Computed values

Q: What does PBEsol give for V3Pb intermetallic (P6_3/mmc) ((0001) in-plane biaxial strain of +1%)?
A: The volume per atom is 15.9 Å³ per atom.
As measured, unstrained V3Pb (Pm-3n) has a volume of 15.04 Å³/atom (diffraction).

Q: What does PBE give for Zr3HfO8 (P-4m2) (+1.5% biaxial strain in the (001) plane)?
A: The volume per atom is 11.7 Å³ per atom.